According to PET-OMat-S (machine-learned potential), Al4PtCo3 in R3, rhombohedral has a mean atomic volume of 13 A^3/atom. According to HSE06, PtNiAs2 in P-3m1, trigonal has a mean atomic volume of 16 A^3/atom. At the r2SCAN level, Al4ZnSb4S in R3m, rhombohedral shows a mean atomic volume of 28 A^3/atom. At the PET-MAD-S 1.6 (machine-learned potential) level, Mg3Hg3Se2S4 in Cm shows a mean atomic volume of 26 A^3/atom. According to HSE06+D3, C3BrN in P21/m, monoclinic (at 3 GPa) has a mean atomic volume of 16 A^3/atom. According to r2SCAN, BiLi2Rb4Sb in Amm2, orthorhombic has a mean atomic volume of 41 A^3/atom. At the HSE06 level, TaSc6SbO2 in Fm-3m, cubic shows a mean atomic volume of 17 A^3/atom. According to PET-MAD-S 1.6+D3(BJ) (machine-learned potential), InK2CsCl6 in R3, rhombohedral has a mean atomic volume of 33 A^3/atom. At the MACE-MPA-0 (machine-learned potential) level, CuRh2Si in P4/mmm, tetragonal shows a mean atomic volume of 13 A^3/atom. According to PBEsol, RbIF2 in C2/m, monoclinic has a mean atomic volume of 29 A^3/atom. According to r2SCAN+SOC, Sn2Ag2Sr in I4/mmm, tetragonal has a mean atomic volume of 26 A^3/atom. As measured, it has a volume of 25.58 Å³/atom (diffraction). At the PBEsol level, CrWV4 in P4/mmm, tetragonal shows a mean atomic volume of 13 A^3/atom. At the PBEsol level, WNb in Cmmm, orthorhombic shows a mean atomic volume of 16 A^3/atom. At the r2SCAN+D3(BJ) level, NbS2H in R3m, rhombohedral shows a mean atomic volume of 15 A^3/atom. At the PBEsol level, V3Ti2CN4 in P-6m2, hexagonal shows a mean atomic volume of 9 A^3/atom. According to LDA, Cd4N2BrI in R-3m has a mean atomic volume of 19 A^3/atom.